| crystal | symmetry | system | experiment | method | remark | result |
|---|---|---|---|---|---|---|
| Zn4SSeTe2 | P-42m | - | - | HSE06@PBE | - | computed widest gap in the density of states around E<sub>F</sub> 1.807 eV; computed HOMO-LUMO energy gap ΔE<sub>HL</sub> 1.807 eV |
| rhombohedral MnCdS<sub>2</sub> | R3m | - | - | PBEsol | - | maximum local spin moment 4.184 μ_B |
| ordered In0.5Ga0.25Al0.25As | #160 | germanium at the indium position (site 2 of 2), 12.5% Ge substitution | - | LAK | - | computed widest gap in the density of states around E<sub>F</sub> 0.521 eV; computed HOMO-LUMO energy gap ΔE<sub>HL</sub> 0.000 eV |
| cubic Ir<sub>2</sub>P | Fm-3m | (111)-oriented surface, 12.9-Å-thick slab | - | RPBE | - | WF 4.18 eV |
| rhombohedral Be<sub>5</sub>O<sub>4</sub>S | R3m | - | - | PBEsol | - | a 2.849 angstrom; c 34.99 angstrom |
| Ru4GeP | P4mm | - | - | r2SCAN | - | a 3.788 angstrom; c 5.897 angstrom; mass per unit volume 9.968 g/cm^3; nearest-neighbor distance averaged over all atoms 2.323 angstrom; mean interatomic distance between phosphorus and its 5 nearest neighbouring atoms 2.339 angstrom |
| NbSe2 | P63/mmc | sheet, 1 layer | - | r2SCAN | doubtful: it includes the strain energy of another functional's geometry | ΔE<sub>f</sub> -0.97 eV per atom |
| HfZrCN | R3m | neutral C vacancy, 28-atom cell | - | PBEsol | - | electronic DOS in a window of about ±0.4 eV centered on the Fermi energy 0.260 states/eV per atom |
| orthorhombic HfO<sub>2</sub> | Pbca | (001)-oriented surface, 10.2-Å-thick slab | bulk HfO2 (phase not stated): band gap 5.8 eV | LDA | - | computed band-gap energy 3.48 eV |
| hcp Mg | P6<sub>3</sub>/mmc | (10-10)-oriented surface, 22.0-Å-thick slab | Mg (P63/mmc): mean surface energy 0.79 J/m² | LDA (VWN) | doubtful: it includes the strain energy of another functional's geometry | surface energy 0.69 J m⁻² |
| ScInO3 | R-3 | (0001) surface, 4.7 Å film | - | r2SCAN+rVV10 | - | valence band maximum below the vacuum level 5.53 eV |
| alpha-MgH2 | P42/mnm | In substituting for Mg, 1 in 16 | - | PBEsol | - | computed widest gap in the density of states around E<sub>F</sub> 2.516 eV; computed HOMO-LUMO energy gap ΔE<sub>HL</sub> 0.000 eV |
| GeSc2SeTe3 | Imm2 | (010) surface, 14.5 Å film | - | PBEsol | - | E<sub>vac</sub> − E<sub>CBM</sub> 4.30 eV |
| orthorhombic GaTiSb | Fdd2 | - | - | PBEsol | - | a 5.259 angstrom; lattice parameter b 9.201 angstrom; c 8.907 angstrom; mass per unit volume 7.378 g/cm^3; nearest-neighbor distance averaged over all atoms 2.731 angstrom; shortest interatomic contact 2.720 angstrom |
| trigonal AlGaPAs | P3m1 | silicon-on-arsenic substitution, 1 in every 9 substituted | - | r2SCAN | - | a 3.916 angstrom; c 6.499 angstrom; average bond length at the dopant site (4 nearest neighbors) 2.403 angstrom; per-atom volume change ΔV/V<sub>0</sub> 0.027 % |
| rhombohedral TaLi<sub>2</sub>SbO<sub>6</sub> | R3 | neutral antimony vacancy defect, simulation box of 40 atoms | - | PBEsol | - | computed widest gap in the density of states around E<sub>F</sub> 1.984 eV; computed HOMO-LUMO energy gap ΔE<sub>HL</sub> 0.000 eV |
| 2H-CoAgO<sub>2</sub> | P6<sub>3</sub>/mmc | (11-20)-oriented surface, 7.1-Å-thick slab | - | r2SCAN | - | valence band maximum below the vacuum level 4.74 eV |
| monoclinic SnCdCu<sub>2</sub>O<sub>4</sub> | C2/m | (010)-oriented surface, 8.1-Å-thick slab | - | PBEsol | - | surface energy 0.89 J m⁻² |
| alpha-quartz GeO<sub>2</sub> | - | (0001)-oriented surface, 7.7-Å-thick slab | - | PBE | - | valence band maximum below the vacuum level 8.21 eV |
| trigonal ordered HgS<sub>0.5</sub>Se<sub>0.5</sub> | P3m1 | -3% biaxial strain in the (0001) plane | - | r2SCAN+D3(BJ) | - | computed widest gap in the density of states around E<sub>F</sub> 0.221 eV; computed HOMO-LUMO energy gap ΔE<sub>HL</sub> 0.000 eV |
| orthorhombic Cs<sub>2</sub>SiAsP | Ima2 | - | - | PBEsol | - | effective mass of electrons 0.55 m_0 |
| hexagonal MoNiP<sub>2</sub> | P6<sub>3</sub>/mmc | (10-10)-oriented surface, 14.5-Å-thick slab | - | PBE | - | electronic DOS in a window of about ±0.2 eV centered on the Fermi energy 0.452 states/eV per atom |
| hexagonal AlB<sub>2</sub> | P6/mmm | (11-20)-oriented surface, 6.0-Å-thick slab | - | LDA | - | WF 5.05 eV |
| RbHgF3 | Pm-3m | - | - | SevenNet-0 (machine-learned potential) | - | VRH shear modulus G 14.50 GPa; isotropic Young's modulus in the Voigt–Reuss–Hill (VRH) scheme 39.26 GPa; stiffness matrix element C11 76.43 GPa; stiffness matrix element C12 28.99 GPa; stiffness matrix element C44 10.31 GPa; ν<sub>VRH</sub> 0.354 |
| Zr3Ta2C5 | R-3m | (100) surface, 8.4 Å film | - | PBE | - | WF 4.59 eV |
| B2 MgLi | - | - | - | PBEsol | doubtful | nearest-neighbor distance averaged over all atoms 2.959 angstrom |
| monoclinic ordered Hf<sub>0.5</sub>Zr<sub>0.5</sub>Si | P2<sub>1</sub>/m | (010)-oriented surface, 7.6-Å-thick slab | - | WC | - | computed band-gap energy 0.00 eV |
| rhombohedral CdZnC<sub>2</sub>O<sub>6</sub> | R-3 | - | - | HSE06@PBE | - | computed band-gap energy 5.27 eV |
| tetragonal MnCaSi | P4/nmm | - | ordered moment 3.27 μB (powder, for Mn, neutron diffraction) | r2SCAN | - | electronic DOS in a window of about ±0.2 eV centered on the Fermi energy 0.633 states/eV per atom; DOS spin polarization near E<sub>F</sub> -45.82 %; maximum local spin moment 2.541 μ_B |
| monoclinic Ta<sub>4</sub>HfC<sub>5</sub> | C2/m | neutral nitrogen at an interstitial site, 30-atom supercell, elemental reference states | - | SevenNet-l3i5 (machine-learned potential) | - | ΔE<sub>f</sub> 3.23 eV |
| rock-salt NaBr | - | neutral sodium vacancy defect, 32-atom simulation cell, Na-rich chemical potentials | - | SevenNet-l3i5 (machine-learned potential) | - | ΔE<sub>f</sub> 3.12 eV |
| CoPt3Pd8Ni4 | R3m | - | - | MACE-MPA-0 (machine-learned potential) | - | VRH shear modulus G 63.14 GPa; isotropic Young's modulus in the Voigt–Reuss–Hill (VRH) scheme 169.9 GPa; stiffness matrix element C11 299.6 GPa; stiffness matrix element C12 142.6 GPa; stiffness matrix element C13 119.9 GPa; stiffness matrix element C33 291.4 GPa |